DFT results

PBEsol+D3(BJ) gives KMgSb (space group P4/nmm) (remark: without LO-TO splitting) a highest zone-center phonon of 287 cm⁻¹.

r2SCAN predicts that In3SbP2 (space group I-4m2) (-0.5% isotropic strain within the (110) plane) (remark: without LO-TO splitting) has a highest zone-center phonon of 304 cm⁻¹. As measured, In3SbP2 (alloy, F-43m) has a highest zone-centre phonon of 295 cm⁻¹ (film, room-temperature Raman scattering).

SevenNet-0 (machine-learned potential) predicts that GaAlBAs3 (space group P3m1) (+1.6% biaxial strain in the (0001) plane, other dimensions held) (remark: without LO-TO splitting) has a highest zone-center phonon of 528 cm⁻¹.

PBEsol predicts that YAlO3 (space group R32) (+2.4% uniaxial strain along [1-100]) (remark: without LO-TO splitting) has a highest zone-center phonon of 688 cm⁻¹.